formula & space group & case & expt. & method & mean atomic volume [Å³ per atom] \\
\hline
Pb2ScNbO6 & Amm2 & - & - & AM05 & 14 \\
HfSiC2 & P63mc & +0.8% biaxial strain in the (0001) plane & - & PET-MAD-S 1.6 (machine-learned potential) & 13 \\
Pt4GeSi3 & Pm & under uniaxial strain of -1% in the [010] direction & - & MACE-MPA-0 (machine-learned potential) & 16 \\
GaAl3O6 & Cm & - & - & PW91 & 10 \\
Cs6OCl4 & R-3c & +1.6% uniaxial strain along [11-20] & unstrained Cs6OCl4 (R-3c): volume = 38.18 Å³/atom (diffraction) & PET-OMAD-S (machine-learned potential) & 38 \\
GaAl2BAs4 & Pmm2 & - & - & r²SCAN & 21 \\
MgZn2O3 & Cm & - & - & PBEsol & 12 \\
CdZn7Te8 & R3m & ε_biax = +2% in the (0001) plane & - & bond-order (force field) & 29 \\
W7Mo & C2/m & under uniaxial strain of -1.6% in the [010] direction & - & PBE & 16 \\
MoPd2NiGe2 & P-4m2 & ε_biax = -0.8% in the (100) plane & - & PBEsol & 15 \\
LaPrCl6 & P-6 & ε_biax = +0.8% in the (0001) plane & - & PET-OMat-S (machine-learned potential) & 27 \\
PdNiSn2 & Pmn21 & - & - & PBE & 19 \\
MnP-type WP & Pnma & - & volume = 14.39 Å³/atom (diffraction) & LDA & 14 \\
perovskite SrTaNO2 & I4/mcm & - & - & r²SCAN & 13 \\
Sc3InO6 & R3 & - & - & MACE-MPA-0 (machine-learned potential) & 12 \\
InCuO & Cmme & - & - & LDA & 16 \\